Computed values

Cd2RuF8 in C2/m was studied in r2SCAN shifted to the HSE06 gap, where its refractive index n_c at 589 nm equals 1.63, its refractive index n_b at 589 nm equals 1.67 and its real part of the refractive index for E ∥ a at 589 nm equals 1.68. Within r2SCAN+rVV10, Sn3P4 in R-3m is found to have an occupation n_5s per Sn atom of 1.5, a Sn 5s-band center vs. E_F (occupied states) of -7.42 eV, an occupation n_5p per Sn atom of 2.2, a Sn 5p-band center vs. E_F (occupied states) of -4.56 eV, an occupation n_3p per P atom of 3.6 and a P 3p-band center vs. E_F (occupied states) of -4.11 eV. Cs2LiAsBr6 in Fm-3m was studied in r2SCAN+rVV10, where its highest Br NQR frequency equals 122 MHz. NiZn2 in P4/mmm was studied in DFT (r2SCAN), where its reflection dip wavelength λ_dip equals 440 nm and its reflectance at the dip equals 38 %. C8H10N4O2 in P-1 was studied in r2SCAN+rVV10, where its nearest-neighbour bond length d(C–H) equals 1.08 Å, its nearest-neighbour bond length d(O–N) equals 1.23 Å, its N–N nearest-neighbor distance equals 1.29 Å and its nearest-neighbour bond length d(C–N) equals 1.39 Å. Ba4(HF2)(PF6)3F4 in P-1 was studied in DFT (r2SCAN), where its rigidity modulus equals 14.6 GPa, its elastic modulus (E) equals 37.8 GPa, its transverse contraction ratio equals 0.30, its density ρ equals 4.09 g/cm³, its bulk modulus B equals 30.3 GPa and its universal anisotropy index A^U equals 1.0. Mg4Zr3 in I4/mmm was studied in DFT (r2SCAN), where its absorption cross section per unit volume of a small sphere in water from 400 to 700 nm equals 13 μm²/μm³ and its absorption cross section per unit volume of a small sphere in water from 700 to 1350 nm equals 4.4 μm²/μm³. Within r2SCAN+U, Eu2GdUO6 in Fm-3m is found to have a conduction-band effective mass of 0.44 m_e. Within r2SCAN+U, calcium manganese diphosphate (CaMnP2O7) in P-1 is found to have a formation energy per atom of -2.78 eV/atom. Experimentally, Pb2P2O7 (P-1) has a volume of 13.86 Å³/atom (diffraction). Within DFT (r2SCAN), lead diphosphate (Pb2P2O7) in P-1 is found to have an atomic volume of 14.1 Å^3/atom. CrRh6Ir in P4/mmm was studied in DFT (r2SCAN), where its net magnetic moment μ equals 0.00 μ_B/atom. Within r2SCAN+rVV10, LaNpTe6 in Amm2 is found to have a formation energy per atom of -1.08 eV/atom.